First-principles data

Er2O2Se in P-3m1
functional: DFT-r2SCAN
formation energy: -3.47 eV/atom

wurtzite AlP in P63mc
functional: DFT-r2SCAN
r2SCAN electronic dielectric constant: 7.37
experimental value: AlP (zinc-blende, F-43m): electronic permittivity = 7.5

Cs2Se in Pnma
functional: DFT-r2SCAN
volume per atom: 44.8 Å^3/atom

RbLi3Br4 in Pmn21
functional: DFT-r2SCAN
crystal density: 2.96 g/cm³
formation energy with respect to competing phases: 41 meV atom⁻¹
cohesion energy: 3.12 eV/atom

B2 Cr2 Cu1 O10 in #5
functional: DFT-PBE
largest atomic magnetic moment: 0.56 Bohr magnetons
magnetization: 0.05 T
magnetic energy difference ΔE = E_other − EFM (lowest-energy other order): 0.0 meV per magnetic atom

GdFeO3-type LaTiO₃
functional: DFT-r2SCAN
largest atomic magnetic moment: 0.55 Bohr magnetons
magnetization: 0.00 T
absolute spin polarisation at the Fermi level: 0.0 %
magnetic energy difference ΔE = E_other − EFM (lowest-energy other order): -14 meV per magnetic atom
experimental value: ordered moment = 0.57 μB (orthorhombic perovskite, GdFeO3-type, for Ti, neutron powder diffraction); LaTiO3 (phase not stated): saturation moment per atom = 0.0014 μB (polycrystal, 4.2 K, weak ferromagnet, approximate value)

Mn3 N8 P3 in #166
functional: DFT-PBE
K0: 285 GPa

As4 Ge1 Te7 in #156
functional: rev-vdW-DF2
total magnetic moment per atom: 0.00 Bohr magnetons per atom